Simulation summary

compound; symmetry; experiment; method; result
NaCl-type terbium monophosphide; -; -; DFT-PBE; "density 6.82 g/cm³; states at Fermi level 0.10 per eV per atom"
Cs3P5Ru4; C2/m, #12; -; r2SCAN+rVV10; energy of formation -0.67 eV/atom
O2Pb3S; I4/mmm, #139; -; DFT-HSE06; computed least direct gap 0.43 eV
MgO6ScV2; P1, #1; -; r2SCAN+U; energy of formation -2.95 eV/atom
Co2Fe2Ge; R-3m, #166; -; DFT-r2SCAN; "lead of parallel spins with both orders on one structure 149.1 meV per magnetic atom; change of the lead of parallel spins for each 1% more volume -1.98 meV per magnetic atom; excess volume of parallel spins over the opposed order -1.18 %; size of the moments with parallel spins over that in the opposed order 0.99"
GaO6SbSr2; P2_1/c, #14; -; DFT-PBE; net moment 0.00 μB/atom
CuLiRb2Te2; P-4m2, #115; -; DFT-PBE; net moment 0.00 μB/atom
oxovanadium(IV) hydroxide; C2/c, #15; density = 3.24 g/cm³ (duttonite, calculated from X-ray cell); r2SCAN+U+rVV10; "density 3.35 g/cm³; energy above competing phases -7 meV/atom"
ZnAl2S4; I-4; ZnAl2S4 (Fd-3m): volume = 17.88 Å³/atom (diffraction); r2SCANh; volume 20.8 Å³/atom
La(OH)3·5H2O; P1; -; r2SCAN+rVV10; volume 8.6 Å³/atom
CrF6Pd; P-1, #2; -; r2SCAN+U+rVV10; "largest atomic moment 2.28 μB; magnetisation 0.00 T; lead of parallel spins over the best other order -34 meV per magnetic atom"
CeP2Ru2; I4/mmm, #139; -; DFT-r2SCAN; "shear modulus 101.7 GPa; Young's modulus 246 GPa"